First-principles data

TiWAl [Fmm2] was studied in DFT (PBEsol) (remark: without LO-TO splitting), where its top optical phonon equals 349 cm-1.
thallium cobalt trichloride [#194] (-2.4% biaxial strain in the (10-10) plane) was studied in r2SCAN meta-GGA (remark: doubtful: the cells may be in different spin or electronic states, so their differences needn't come from the stated change; without LO-TO splitting), where its top optical phonon equals 295 cm-1.
Within DFT (PBEsol), CsSnF3 [R3c] (remark: without LO-TO splitting) is found to have a top optical phonon of 450 cm-1.
t-zirconium dioxide (+4.5% shear strain between [100] and [001]) was studied in r2SCAN+D3(BJ) (remark: without LO-TO splitting), where its top optical phonon equals 658 cm-1. When unstrained ZrO2 (tetragonal, P42/nmc) is measured, the highest zone-centre phonon is 648 cm⁻¹ (powder, Raman spectroscopy).